Calculated properties

With PET-OMat-S (machine-learned potential), we obtain for A15 Mo3Os (Pm-3n) (remark: without LO-TO splitting) a highest-frequency Γ mode without LO–TO splitting of 273 cm-1. With r2SCAN, we obtain for ScTlS2 (P6_3/mmc) (biaxial ε∥ = -2%, (10-10) plane) (remark: without LO-TO splitting) a highest-frequency Γ mode without LO–TO splitting of 372 cm-1. With Tersoff (force field), we obtain for 4H-germanium (biaxial ε∥ = +2%, (0001) plane) (remark: without LO-TO splitting) a highest-frequency Γ mode without LO–TO splitting of 323 cm-1. As measured, unstrained Ge (diamond cubic, Fd-3m) has a highest zone-centre phonon of 300.5 cm⁻¹ (300 K, micro-Raman spectroscopy). Calculations on HfPtS2Se2 (Pm) (+4.5% [010]/[100] shear strain) with r²SCAN+rVV10 (remark: without LO-TO splitting) yield a highest-frequency Γ mode without LO–TO splitting of 333 cm-1. With PET-MAD-S 1.6 (machine-learned potential), we obtain for ScTiN2 (Pmmn) (remark: without LO-TO splitting) a highest-frequency Γ mode without LO–TO splitting of 591 cm-1. With r2SCAN, we obtain for SnSi11 (P-4m2) (biaxial ε∥ = +1%, (001) plane) (remark: without LO-TO splitting) a highest-frequency Γ mode without LO–TO splitting of 497 cm-1. Calculations on KAsTe2 (P4/mbm) with PET-MAD-S 1.6 (machine-learned potential) (remark: without LO-TO splitting) yield a highest-frequency Γ mode without LO–TO splitting of 177 cm-1. With PET-OMAD-S (machine-learned potential), we obtain for Al2Sc2InGa2N7 (Imm2) (remark: without LO-TO splitting) a highest-frequency Γ mode without LO–TO splitting of 716 cm-1. With PET-OMAD-S+D3(BJ) (machine-learned potential), we obtain for InGa2AlAs4 (P-4m2) (-1.2% uniaxial strain along [100]) (remark: without LO-TO splitting) a highest-frequency Γ mode without LO–TO splitting of 376 cm-1. With PBE, we obtain for 4H-copper (P6_3/mmc) (remark: without LO-TO splitting) a highest-frequency Γ mode without LO–TO splitting of 237 cm-1. With LDA, we obtain for ordered Ga0.5Al0.5P (Pmc2_1) (remark: without LO-TO splitting) a highest-frequency Γ mode without LO–TO splitting of 442 cm-1. With PET-MAD-S 1.6 (machine-learned potential), we obtain for Nb2TiC3 (P-3m1) (remark: without LO-TO splitting) a highest-frequency Γ mode without LO–TO splitting of 585 cm-1.